orthorhombic terbium manganite by HSE06+D3 → ε∞ 4.85 [lab value: electronic permittivity = 5.07 (orthorhombic distorted perovskite, single crystal, along a, infrared reflectivity)]
zinc-blende gallium arsenide, using the r²SCAN-relaxed structure by PBEsol (remark: on the structure from r²SCAN) → ε∞ 14.4 [lab value: electronic permittivity = 10.7 (far-infrared ellipsometry)]
cubic BaF2 (Fm-3m) by r²SCAN0 → ε∞ 2.16 [lab value: electronic permittivity = 2.12 (295 K, infrared reflectivity)]
CaC2-type barium peroxide by PBE+D3 → ε∞ 3.56